crystal; symmetry; case; expt.; theory; result
3C-SiC; -; uniaxial [001] strain of +1.2%; unstrained SiC (F-43m): static permittivity = 9.72; DFT (PBEsol); static ε_r 10.4
tetragonal WMoO6; P4/mmm; -; -; PET-MAD-S 1.6 (machine-learned potential); K_0 215 GPa
orthorhombic tridymite (SiO2); C2221; uniaxial [010] strain of +1%; -; non-SCC DFTB (tight binding); "strain energy per atom 0.334 meV atom⁻¹; σ_uniaxial (tensile > 0) 0.792 GPa"
orthorhombic WMoN2; Imm2; +2.4% (001) biaxial strain; -; PET-OMat-S (machine-learned potential); average volume per atom 10.6 A^3/atom